DFT results

According to DFT-PBE, NbO4Sc (Cmmm) has a theoretical smallest direct gap of 2.208 eV. Measurements on NbO4Sc (monoclinic wolframite-type, P2/c) find a band gap of 4.8 eV (powder, UV-vis diffuse reflectance).
At the mBJ level, Si2GeN4 (P21/m) (+2.4% biaxial strain in the (100) plane) shows a theoretical smallest direct gap of 4.706 eV.
According to optB88-vdW, Ba4Y2ScGaSe10 (Cm) has a theoretical smallest direct gap of 1.189 eV.
At the DFT (LDA) level, HfMn2O6Ti (R3) (+0.5% biaxial strain in the (0001) plane) shows a theoretical smallest direct gap of 0.772 eV.
According to hybrid DFT (HSE06), ordered Zr0.5Ti0.5O2 (Pnc2) has a theoretical smallest direct gap of 4.804 eV. In experiments on Zr0.5Ti0.5O2 (alloy, Pbcn), the band gap is 3.65 eV (diffuse reflectance at room temperature).
According to DFT (r2SCAN), cubic CaO3Ti (Pm-3m) has a theoretical smallest direct gap of 2.792 eV. In experiments on CaO3Ti (orthorhombic perovskite, Pnma), the smallest direct gap is 3.5 eV (Gamma-Gamma, approximate).
At the DFT (LDA) level, Bi3GeScSe7 (P3m1) (+3.6% shear strain between [0001] and [11-20]) shows a theoretical smallest direct gap of 0.577 eV.
At the DFT-PBEsol level, Cu4FN (P-43m) (remark: doubtful: the gap is so narrow that the bands may be crossed or inverted) shows a theoretical smallest direct gap of 0.019 eV.
According to HSE06@PBE, Sn3GeO8 (Immm) (+0.75% shear strain between [010] and [100]) has a theoretical smallest direct gap of 2.428 eV.
According to GW (G0W0 from LDA), CsI3Pb (Pm-3m) (on the lattice of CsPbBr3) has a theoretical smallest direct gap of 1.015 eV.
At the DFT-PBE level, NbO5V (Pmn2_1) (-2% uniaxial strain along [010]) shows a theoretical smallest direct gap of 1.900 eV.
According to DFT-PBE, FO2Ta (P4/mmm) (-1.5% uniaxial strain along [110]) has a theoretical smallest direct gap of 2.167 eV. Measurements on unstrained FO2Ta (Pm-3m) find an optical gap of 4.1 eV (powder, diffuse reflectance).